DFT results

orthorhombic Sc2GaAlN4 [#47] (5 GPa) was studied in PBEsol, where its calculated smallest direct gap equals 0.668 eV.
A sheet of WS2 was studied in PBE, where its electron affinity equals 3.91 eV.
Within PBEsol, tetragonal ZrCrN2 [#123] (fixed ZrTiN2 cell) is found to have a density of states within about 0.2 eV of the Fermi level of 0.361 states/eV per atom, a mean Fermi velocity of 5.690 10⁵ m/s, a spin polarisation near the Fermi level of 21.00 % and a largest spin moment on one atom of 2.725 μB.
Within PBEsol, SnSiO4 [I41/a] (remark: doubtful) is found to have a hole mass (harmonic mean over directions) of 2.335 m_e.
Within PET-OMat-S (machine-learned potential), trigonal B3Al3N5P [#156] is found to have a shear modulus (Hill average) of 92.58 GPa, a Young's modulus (Hill average) of 242.3 GPa, an elastic constant C11 of 321.3 GPa, an elastic constant C12 of 184.6 GPa, an elastic constant C13 of 85.81 GPa and an elastic constant C33 of 561.9 GPa.
tetragonal RuCoNi [#107] was studied in LDA, where its density of states within about 0.2 eV of the Fermi level equals 1.611 states/eV per atom, its mean Fermi velocity equals 2.679 10⁵ m/s and its largest spin moment on one atom equals 0.000 μB.
Within r2SCAN, NbAs [Fm-3m] is found to have a density of states within about 0.2 eV of the Fermi level of 0.877 states/eV per atom.
monoclinic NbTa2Si6 [#12] was studied in PBE, where its mean distance from the Ta site to its 10 nearest neighbours equals 2.710 Å.
A sheet of SnBiSbTe4 (under an in-plane biaxial strain of +3%) was studied in PBE, where its ionization energy equals 5.26 eV.
tetragonal NaLaW2O8 [#82] (uniaxially strained by +3% along [001]) was studied in PBE, where its hole mass (harmonic mean over directions) equals 2.604 m_e, its energy relative to the unstrained cell equals 2.479 meV/atom and its uniaxial stress, positive in tension equals 2.210 GPa.
hexagonal Cu2TeSe [#187] was studied in revPBE, where its volume equals 20.1 Å³ per atom.
Within GW (G0W0@PBE), cubic BaSrHf2O6 [#225] (biaxially strained by -3.6% in the (001) plane) is found to have a calculated band gap of 5.11 eV.
Within LAK, orthorhombic InSbSeTe2 [#44] (biaxially strained by +1.2% in the (001) plane) is found to have a density of states within about 0.2 eV of the Fermi level of 0.374 states/eV per atom.
trigonal Ga2AlN3 [#156] (biaxially strained by -1.5% in the (0001) plane) was studied in HSE06@PBE, where its calculated smallest direct gap equals 3.760 eV. As measured, Ga2AlN3 (alloy, P63mc) has a band gap of 4.09 eV (film, photoluminescence peak).
Within PBE, NiAs-type AlP is found to have a density of states within about 0.2 eV of the Fermi level of 0.166 states/eV per atom and a mean Fermi velocity of 5.766 10⁵ m/s.
tetragonal In3Al2As5 [#119] was studied in PBEsol, where its electron effective mass equals 0.03 electron masses.